Computed values

PBEsol predicts that NiFe in P-6m2, #187 has a volume of 10.7 Å³ per atom. Experiment gives NiFe (P4/mmm) a volume of 11.49 Å³/atom (diffraction).

r2SCAN gives ordered Si0.5Sn0.5 in Fm-3m, #225 a volume of 22.2 Å³ per atom.